Crystal; Space group; System; Theory; V/N [A^3/atom]; experiment
theta-Al2O3; C2/m; +0.8% uniaxial strain along [100]; DFT-r2SCAN; 9.4; unstrained Al2O3 (C2/m): volume 9.37 Å³/atom (diffraction)
AgNCO; Cmcm; -2% biaxial strain in the (100) plane; r²SCAN+D3(BJ); 15.0; -